Calculated properties

PW91 gives the (100) surface plane of orthorhombic lithium aluminum bromide (LiAlBr4) (Cmmm) (12.6 Å film) an electron affinity of 5.6 eV.
DFT-PBEsol gives trigonal Cs3Sn2PbBr9 (P-3m1) a density of 4.445 g/cm³, a mean distance to the nearest neighbour of 3.123 Å, a lattice constant a of 8.195 Å, a lattice constant c of 10.04 Å, a mean distance from Pb to its 6 nearest neighbours of 2.936 Å and a mean distance from Sn to its 6 nearest neighbours of 2.878 Å.
DFT-PBEsol predicts that CdSiCTe (R3m) has a lowest optical phonon at the zone centre (negative if imaginary) of 65.93 cm⁻¹.
PET-OMat-S (machine-learned potential) gives a rock-salt silicon carbide(001) slab (Fm-3m) (4.1 Å film) a surface energy of 1.2 J/m2. In experiments on SiC (hexagonal, P63mc), the mean surface energy is 3 J/m².
DFT-PBE gives rhombohedral Sc2AlGaO6 (R3) a volume of 11 Å³/atom.
DFT (LDA) predicts that trigonal Ga5Al3N3Sb3As2 (P3m1) has an energy of formation of -0.1 eV/atom.
DFT-PBEsol gives a Bi2Te3-type diindium tritelluride(11-20) slab (R-3m) (4.3 Å film) a surface energy of 0.2 J/m2.
PET-OMat-S (machine-learned potential) gives hexagonal AlVC2 (P63mc) an elastic constant C44 of 68.53 GPa.
DFT-HSE06 predicts that Si at the Bi position in a sheet of bismuth telluride iodide (BiTeI) (under +0.75% of biaxial strain in its plane, 14.3% Si) (remark: doubtful) has a calculated widest gap near the Fermi level of 0.919 eV.
DFT-HSE06 gives the (001) surface plane of magnesia (MgO) (8.5 Å film) an ionization energy of 6.4 eV. As measured, MgO (Fm-3m) has an ionisation energy of 6.7 eV (MIES).
DFT (LDA) gives a two-dimensional structure of Zr3Cl2F4 (remark: doubtful: it includes the strain energy of another functional's geometry) an energy of mixing from ZrCl2 and ZrF2 as such sheets of -6.754 meV/atom.
DFT-PBE gives the (010) surface plane of orthorhombic vanadium dioxide (VO2) (Pnma) (3.9 Å film) a largest spin moment on one atom of 0.985 μB.
PET-OMat-S (machine-learned potential) predicts that B2 CoGa (Pm-3m) has a volume of 12 Å³/atom. Experiment gives it a volume of 11.98 Å³/atom (diffraction).
DFT-PBE gives Mo at the Ti position (site 2 of 2) in rhombohedral WTi3C4 (R-3m) (1 in 12) a lattice constant a of 3.065 Å, a lattice constant c of 30.20 Å, a mean distance from the doped site to its 6 nearest neighbours of 2.171 Å and a change in volume per atom of -0.059 %.
DFT-PBEsol gives trigonal In2GaPAs2 (P3m1) a calculated gap between filled and empty levels of 0.000 eV.
DFT-PBEsol predicts that Ta3Ti (Fm-3m) has a calculated band gap of 0.0 eV.
DFT-PBEsol predicts that a neutral native As interstitial in tetragonal ZrCuSiAs (P4/nmm) (32-atom cell, from the pure elements) has a defect formation energy of 3.6 eV.
PET-OMAD-S (machine-learned potential) gives a tetragonal TiCu2Al(110) slab (P4mm) (6.2 Å film) a surface energy of 1.7 J/m2.
DFT-PBEsol predicts that siderite (ferrous carbonate) has a largest spin moment on one atom of 3.374 μB. As measured, it has an ordered moment of 5 μB (calcite type, for Fe, neutron diffraction).
DFT (LDA) predicts that a two-dimensional structure of trigonal Ge2Sb2Se5 (P-3m1) (1 layer) has a calculated band gap of 0.5 eV.
DFT-r2SCAN gives the (11-20) surface plane of rhombohedral lithium gallium telluride (LiGaTe2) (R3m) (19.8 Å film) (remark: doubtful: it includes the strain energy of another functional's geometry) a surface energy of 0.2 J/m2.
DFT-r2SCAN gives NbSiC2 (P63mc) a density of states within about 0.4 eV of the Fermi level of 0.387 states/eV per atom.
WC predicts that the (001) surface plane of orthorhombic chromium monoboride (CrB) (Cmcm) (8.7 Å film) (remark: doubtful: it includes the strain energy of another functional's geometry) has a surface energy of 4.4 J/m2.
CHGNet 0.3.0 (machine-learned potential) predicts that the (001) surface of Co (Fm-3m) (13.8 Å film) has a surface energy of 1.6 J/m2. When Co (Fm-3m) is measured, the mean surface energy is 2.282 J/m² (high temperature, near melting point).
DFT-PBEsol gives a (001) slab of barium orthostannate (Ba2SnO4) (about 13 Å thick, with Pb for the outermost Ba) an electron affinity of 2.8 eV.
mBJ gives Bi at the Mg position (site 2 of 3) in orthorhombic ordered Mg0.375Zn0.625O (Imm2) (1 in 6) a calculated widest gap near the Fermi level of 3.074 eV and a calculated gap between filled and empty levels of 0.000 eV.
MACE-MPA-0 (machine-learned potential) predicts that Pb3SnTe3S (P4/mmm) has a shear modulus (Hill average) of 20.41 GPa, a Young's modulus (Hill average) of 52.18 GPa, an elastic constant C11 of 64.77 GPa, an elastic constant C12 of 38.36 GPa, an elastic constant C13 of 12.21 GPa and an elastic constant C33 of 97.72 GPa.
DFT-HSE06 predicts that a (100) slab of sodium zinc antimonide (NaZnSb) (about 11 Å thick, with K for the outermost Na) has an electron affinity of 2.5 eV.
DFT-PBEsol gives tetragonal Fe2Co3Ni3 (P4mm) a density of states within about 0.4 eV of the Fermi level of 0.927 states/eV per atom, a spin polarisation near the Fermi level of -43.41 % and a largest spin moment on one atom of 2.689 μB.
DFT-PBE predicts that Ge3Sn3P2N6 (P-6) has a density of states within about 0.4 eV of the Fermi level of 0.181 states/eV per atom.
rev-vdW-DF2 gives a two-dimensional structure of rhombohedral GST124 (GeSb2Te4) (R3m) (1 layer) (remark: doubtful) an ionization energy of 4.8 eV.
DFT (LDA) gives a neutral C vacancy in rhombohedral PbGeCSi (R3m) (28-atom cell) a density of states within about 0.4 eV of the Fermi level of 0.223 states/eV per atom.